Computed values

* RhIr3Ta12 (Fm-3, #202): PET-OMat-S (machine-learned potential) ΔEf -0.44 eV per atom
* Sc2TeSe(11-20) (P-6m2, #187), 9.7 Å film: r²SCAN avg. NN distance rNN 2.735 Å, vertical distance between the film's topmost and bottommost nuclei 8.519 Å, shortest interatomic distance 2.632 Å
* AgCoHf4 (P4/mmm, #123): HSE06 (remark: doubtful: it includes the strain energy of another functional's geometry) ΔEf -0.18 eV per atom
* TiNbGaC (P-6m2), neutral Ga vacancy (next to 6 Ga and 6 Ti), 32-atom cell: SG4 D(E) averaged from about 0.4 eV below to about 0.4 eV above EF 0.418 states/eV per atom
* TeSe5 (C2, #5), neutral interstitial tellurium (Te(i)), 36-atom cell: PBE0@PBE (remark: doubtful) computed largest Eg near the Fermi energy 1.243 eV, computed electronic gap between occupied and empty levels 1.243 eV
* SnAg5Mg6 (C2/m, #12): r2SCAN+rVV10 D(E) averaged from about 0.4 eV below to about 0.4 eV above EF 0.267 states/eV per atom
* TiCu2Rb2S4 (P42/mcm, #132), antimony replacing titanium (Sb(Ti)), 1 in 4: LDA (remark: doubtful) computed largest Eg near the Fermi energy 0.738 eV; vs measured: undoped TiCu2Rb2S4 (P42/mcm): band gap 2.19 eV (optical absorption)
* K3H2F (Immm, #71): HSE06 V/N 21.4 Å3/atom
* CdCaPH(11-20) (P63mc, #186), 6.3 Å film: HISS electron affinity χ 2.85 eV
* Zr2Ti4C5 (R-3m, #166): MS1 D(E) averaged from about 0.4 eV below to about 0.4 eV above EF 0.455 states/eV per atom
* Sn2NiAuBa (P4/nmm, #129): HISS+SOC computed Eg 0.00 eV
* WTi4(001) (P21/m, #11), 20.7 Å film: HSE12s work function Φ 3.35 eV
* AlGaS3, neutral vacant sulfur site (Va(S)) (next to 2 Al and 1 Ga) in a sheet, 20-atom cell: HSE12s (remark: doubtful) electron affinity χ 3.91 eV
* SrInBi2 (P4/mmm), neutral Bi vacancy, 32-atom cell: r2SCAN+SOC D(E) averaged from about 0.4 eV below to about 0.4 eV above EF 0.432 states/eV per atom
* SbNO (Cc): DD-RSH-CAM computed Eg 3.70 eV
* Ga4In8Sb9P3 (Fmm2, #42): HISS+SOC average electron effective mass 0.04 m₀